Computed values

Task: estimate the DFT-PBEsol result for rhombohedral BaTiO<sub>3</sub>.
Answer: a-axis length 5.635 Å, unit-cell edge length c 6.923 Å, ρ 6.102 g/cm3 and mean nearest-neighbor separation 2.064 Å
As measured, it has a = 5.654, c = 6.953 Å (diffraction). As measured, BaTiO3 (perovskite, P4mm) has a density of 6 g/cm³ (approximate).

Q: What does HSE06@PBE give for GaAlO<sub>3</sub> (space group Cm) (+1.6% (001) biaxial strain, out-of-plane dimension fixed)?
A: The calculated smallest valence-to-conduction band gap at the same k-point is 4.567 eV.
As measured, GaAlO3 (alloy, R-3c) has a band gap of 6.45 eV (film, XPS energy-loss onset).

Q: What does PET-MAD-S 1.6 (machine-learned potential) give for In3B5As8 (space group Pm) (remark: without LO-TO splitting)?
A: The ω<sub>max</sub>(Γ) is 799 cm^-1.

Task: estimate the PET-MAD-S 1.6 (machine-learned potential) result for ZnLa<sub>2</sub>P<sub>2</sub>Te (space group P-6m2) (+1.5% (0001) biaxial strain, out-of-plane dimension fixed).
Answer: strain energy 4.457 meV/atom and mean in-plane stress σ<sub>∥</sub> (positive = tensile) 1.391 GPa

Q: What does r²SCAN+rVV10 give for InAl<sub>4</sub>Sb<sub>5</sub> (space group R3m) (under an applied pressure of 3 GPa) (remark: doubtful)?
A: The m<sub>e</sub>* is 0.32 mₑ.

Task: estimate the DFT-r2SCAN result for trigonal Se (space group P3<sub>1</sub>21).
Answer: calculated E<sub>g</sub> 1.10 eV
Experimentally, it has a band gap of 1.74 eV.

Task: estimate the DFT-PBE result for TaSi<sub>7</sub>C<sub>8</sub> (space group R3m) (+0.8% [0001] uniaxial strain).
Answer: a-axis length 3.124 Å, unit-cell edge length c 62.78 Å, ρ 4.448 g/cm3, mean nearest-neighbor separation 1.916 Å, shortest C nearest-neighbour distance 1.902 Å and largest C–ligand distance in the first coordination shell 2.048 Å

Task: estimate the DFT-PBE result for LiMgSn (space group P6<sub>3</sub>/mmc) (in the LiHgSn lattice).
Answer: mean nearest-neighbor separation 3.006 Å and ⟨d<sub>NN</sub>⟩ (Mg site, 3-fold coordination) 2.874 Å

Task: estimate the RPBE result for In<sub>2</sub>GaAsSb<sub>2</sub> (space group P3m1) (under an applied pressure of 6 GPa).
Answer: lowest optical phonon frequency at Γ (imaginary shown as negative) 27.30 cm^-1

Q: What does DFT-r2SCAN give for ScBa<sub>2</sub>BiO<sub>6</sub> (space group P4/mmm)?
A: The ρ is 6.935 g/cm3, the mean nearest-neighbor separation is 2.238 Å, the a-axis length is 4.219 Å, the unit-cell edge length c is 8.403 Å and the ⟨d<sub>NN</sub>⟩ (Ba site, 3-fold coordination) is 2.842 Å.

Task: estimate the SevenNet-l3i5+D3(BJ) (machine-learned potential) result for Ti<sub>2</sub>N<sub>2</sub>S (space group Cmc2<sub>1</sub>) (remark: without LO-TO splitting).
Answer: ω<sub>max</sub>(Γ) 730 cm^-1

Task: estimate the MACE-MPA-0+D3(BJ) (machine-learned potential) result for CdHgBe<sub>3</sub>Se<sub>5</sub> (space group Imm2) (+2.4% [100] uniaxial strain).
Answer: strain energy 2.827 meV/atom and longitudinal stress in uniaxial tension (+) or compression (−) 1.778 GPa

Task: estimate the PET-MAD-S 1.6 (machine-learned potential) result for In<sub>2</sub>AlP<sub>3</sub> (space group P3m1).
Answer: cell volume per atom 23.9 Å^3/atom

Task: estimate the optB88-vdW result for Sr<sub>2</sub>TiSnO<sub>6</sub> (space group P4/mbm).
Answer: total energy with respect to the I4/m-ordered phase -2.611 meV/atom

Task: estimate the DFT-r2SCAN result for HgF2 (space group Fm-3m).
Answer: Poisson's ratio (Hill) 0.417

Task: estimate the LDA+SOC result for a sheet of GaSb (on the lattice of AlSb).
Answer: calculated E<sub>g</sub> 0.00 eV